Computed values

Formula; Symmetry; System; experiment; Functional; Remark; Result
tetragonal SnTiPbSrO6; P4mm; using the BaSrTiSnO6 cell parameters; -; revTPSS; doubtful; me* 0.73 m0
MoSe2; -; 2D sheet, +2.4% in-plane uniaxial strain perpendicular to the shortest lattice vector; -; PBE; -; EA 4.00 eV
RbF; -; 2D sheet; -; HSE06; -; ionization energy 7.04 eV
monoclinic Mo3W2; C2/m; [001] axis strained by +2%, remaining dimensions unchanged; -; LDA; -; DOS within ~0.2 eV of EF 0.586 states/eV per atom
tetragonal TiHfSr3O7; I4mm; -; -; MS2; doubtful: it includes the strain energy of another functional's geometry; formation energy from the elements -3.35 eV/atom
Sn3GeSe4; -; 2D sheet; -; LDA; -; formation energy from the elements 0.01 eV/atom
monoclinic K2GeBr6; P21/c; -; -; PBE+D3(BJ); -; me* 0.51 m0
tetragonal V4SrCs2O12; P4/mmm; -3% uniaxial deformation along [001]; -; GLLB-SC; -; me* 3.08 m0
tetragonal In2ZnTe4; I-4; at 3 GPa; -; PET-OMat-S (machine-learned potential); -; lowest Γ-point phonon frequency excluding acoustic modes (imaginary reported as negative) 47.55 cm^-1
trigonal V2S2SeTe; P3m1; -; -; rev-vdW-DF2; -; mean atomic volume 19.8 Å³ per atom
Mo6CaS8; R-3; -; band gap = 0 eV (Chevrel phase, a metal, no gap); PBEsol; -; calculated bandgap 0.00 eV
monoclinic Ru2Pt2GeSi3; Pm; ε_biax = -3% in the (001) plane; -; PET-OMAD-S (machine-learned potential); -; "strain energy 27.65 meV/atom; mean biaxial stress (tension positive) -10.88 GPa"
monoclinic TaAlO4; C2/c; -; -; WC; doubtful: it includes the strain energy of another functional's geometry; formation energy from the elements -3.01 eV/atom
rhombohedral Li4AsCl; R-3m; -; -; HSE06@PBE; -; calculated bandgap 1.06 eV
hexagonal YLaH6O6; P-6; -; -; PBEsol; -; hole conductivity effective mass (directional harmonic mean) 0.985 m0
trigonal GaYN2; P3m1; -; -; SevenNet-l3i5 (machine-learned potential); -; "c44 22.50 GPa; polycrystalline Poisson's ratio ν (Hill average) 0.384; longitudinal sound speed in the polycrystalline material 5.703 km s⁻¹; speed of sound (shear waves, polycrystal) 2.479 km s⁻¹; θD from the mean sound velocity 336.8 K"
NiCuAl2; P4/mmm; -; -; PET-OMat-S (machine-learned potential); -; mean atomic volume 12.6 Å³ per atom
HfTe2; P-3m1; -; -; LDA; -; "DOS within ~0.2 eV of EF 0.303 states/eV per atom; Fermi-surface average of vF 5.529 10⁵ m/s"
tetragonal AgNaSe; P4/nmm; -; -; PET-MAD-S 1.6+D3(BJ) (machine-learned potential); -; "GH 12.77 GPa; VRH Young's modulus 34.66 GPa; c11 62.58 GPa; c12 24.05 GPa; c13 32.41 GPa; c33 62.67 GPa"
orthorhombic Cr2NaKF8; Immm; -; -; PET-OMat-S (machine-learned potential); -; lowest Γ-point phonon frequency excluding acoustic modes (imaginary reported as negative) 91.90 cm^-1
hexagonal TiWSe2Te2; P-6m2; -; -; rev-vdW-DF2; -; DOS within ~0.2 eV of EF 0.458 states/eV per atom
rhombohedral Bi2MnTe4; R-3m; -; volume = 31.69 Å³/atom (diffraction); rev-vdW-DF2; -; mean atomic volume 31.5 Å³ per atom
trigonal Sn6In3CuAu2; P3m1; -; -; PBEsol; -; DOS within ~0.4 eV of EF 0.444 states/eV per atom
tetragonal Ti2PbBaO6; P4/mmm; ε_biax = -0.75% in the (001) plane; -; PBE; -; calculated bandgap 1.87 eV